First-principles data

Q: What does r2SCAN meta-GGA give for Ta3Al3C in Fd-3m, #227?
A: The total magnetic moment per atom is 0.0 μB/atom.

Task: estimate the r2SCAN meta-GGA result for the (012) surface of MnP-type PdSi in Pnma.
Answer: work function φ 4.7 eV

Q: What does r2SCAN meta-GGA give for NiRhAs in P4mm?
A: The volume per atom is 14 A^3/atom.
Measurements on NiRhAs (P4/nmm) find a volume of 12.93 Å³/atom (diffraction).

Task: estimate the r2SCAN+U result for 4H-SrMnO3 in P63/mmc.
Answer: maximum magnetic moment on an individual atom 2.51 μB, magnetization 0.00 T and lowest energy among non-FM spin configurations, referenced to FM -71 meV per magnetic atom
When SrMnO3 (cubic perovskite, Pm-3m) is measured, the ordered moment is 2.6 μB (for Mn).

Q: What does HSE06 hybrid DFT give for BaGdCl5 in C2/c, #15?
A: The theoretical E_g is 5.2 eV.

Task: estimate the r2SCAN meta-GGA result for HfRuGe2 in Pbam.
Answer: shear modulus G 89 GPa and E 228 GPa

Q: What does rev-vdW-DF2 give for YSbSe3 in R3m, #160?
A: The total magnetic moment per atom is 0.0 μB/atom.

Task: estimate the RPBE result for the (001) face of NbNi2Ir in Cmcm, #63.
Answer: adsorption energy of atomic hydrogen at the GGA-RPBE level -0.56 eV

Q: What does HSE06 hybrid DFT give for KPt2S3 in R-3m, #166?
A: The theoretical direct gap E_g^dir is 2.08 eV.

Task: estimate the r2SCAN meta-GGA result for Ir2GaB2 in I4/mmm, #139.
Answer: volume per atom 11 A^3/atom

Task: estimate the r2SCAN+rVV10 result for Ag2ZnF4 in Pbam, #55.
Answer: volume per atom 13 A^3/atom

Task: estimate the r2SCAN meta-GGA result for the (1-11) face of Gd12Al20O47S in P1, #1.
Answer: surface formation energy 1.4 J/m²